Simulation summary

According to HSE, Ag₂HgGeTe₃S (Cm) has a theoretical band gap of 0.73 eV.
At the r²SCAN+rVV10 level, In4AsSe3 (I4/mmm) shows a theoretical band gap of 0.00 eV.
According to HSE, ZnBeSi₂N₄ (P2₁) has a theoretical band gap of 5.89 eV.
At the HSE level, NaTl3Th2Te6 (C2/m) shows a theoretical band gap of 1.57 eV.
At the HSE level, CdBr (R3̄m) shows a theoretical band gap of 2.35 eV.
According to r²SCANh, Tb₂MgTiO₆ (P2₁/c) (remark: 4f levels left out) has a theoretical band gap of 4.73 eV.
When PdSbSe (phase not stated) is measured, the band gap is 0 eV (a metal, no gap). At the r²SCAN level, ullmannite-type PdSbSe shows a theoretical band gap of 0.00 eV.
When MgGeN2 (Pna21) is measured, the band gap is 4.28 eV (film, optical transmittance). According to an optimally tuned hybrid with spin-orbit coupling, wurtzite-derived magnesium germanium nitride has a theoretical band gap of 4.68 eV.
According to r²SCAN, MgTi₃O (Cmcm) has a theoretical band gap of 0.00 eV.
In the lab, GaSb (zincblende, F-43m) shows a band gap of 0.67 eV (300 K). According to HSE, GaSb (gallium antimonide) (I4/mmm) has a theoretical band gap of 0.00 eV.
At the r²SCAN level, La₂InTe (Fm3̄m) shows a theoretical band gap of 0.00 eV.
According to DD-r²SCANH with spin-orbit coupling, CdZn₂S₃ (Cc) has a theoretical band gap of 3.33 eV.
At the DD-r²SCANH with spin-orbit coupling level, TaNbO₂N₂ (P2₁) shows a theoretical band gap of 2.90 eV.
At the HSE level, Bi₃W₂SbO₁₂ (P1) shows a theoretical band gap of 2.63 eV.
Measurements on MgSe (zinc blende, F-43m) find a band gap of 4.05 eV (300 K). According to HSE, rock-salt MgSe (Fm-3m) has a theoretical band gap of 2.67 eV.
In the lab, CaAs3 (P-1) shows a band gap of 0.16 eV (triclinic CaP3-family structure, single crystal, 10 K, ARPES). At the r²SCAN level, CaAs₃ (P1̄) shows a theoretical band gap of 0.00 eV.
According to HSE, ordered ZrSe₁.₅S₁.₅ (Pm) has a theoretical band gap of 1.27 eV.
According to r²SCAN+rVV10, Ag2HgSnTe2Se2 (C2) has a theoretical band gap of 0.07 eV.
At the DD-r²SCANH with spin-orbit coupling level, Ba₄TiSn₃Si₁₂O₃₆ (P312) shows a theoretical band gap of 7.45 eV.
Measurements on RuGe (P213) find a band gap of 0.15 eV (B20 cubic, ceramic, electrical resistivity). According to r²SCAN0, B20 RuGe has a theoretical band gap of 1.36 eV.
At the HSE level, GaTa₃O₉ (Pmma) shows a theoretical band gap of 4.31 eV.
At the HSE level, SrPb₂SnTe₄ (P4/mmm) shows a theoretical band gap of 1.04 eV.
At the HSE level, KTlGeSe3 (C2/m) shows a theoretical band gap of 1.89 eV.
At the HSE level, SrSnGeO5 (P-1) shows a theoretical band gap of 4.42 eV.
According to an optimally tuned hybrid with spin-orbit coupling, Tl₄As₂S₅ (Cm) has a theoretical band gap of 1.43 eV.
According to r²SCAN, MgTiNi (P4/nmm) has a theoretical band gap of 0.00 eV.
At the HSE level, Ba₂MnSe₃ (Pnma) shows a theoretical band gap of 2.53 eV.
According to GW (G0W0 from HSE06), CaAgAs (Pnma) (start: HSE06) has a theoretical band gap of 0.36 eV.
At the DD-RSH-CAM with spin-orbit coupling level, Pb₂TeO₅ (C2/c) shows a theoretical band gap of 3.87 eV.
Measurements on CaMg2N2 (P-3m1) find a band gap of 3.2 eV (trigonal P-3m1, powder, 300 K, diffuse reflectance). According to HSE, CaMg₂N₂ (calcium magnesium nitride) (P3̄m1) has a theoretical band gap of 3.27 eV.
At the r²SCAN+rVV10 level, CuGePS (Pca21) shows a theoretical band gap of 0.61 eV.
At the HSE level, AgIn₃Sb₂Se₂ (P4̄m2) shows a theoretical band gap of 0.21 eV.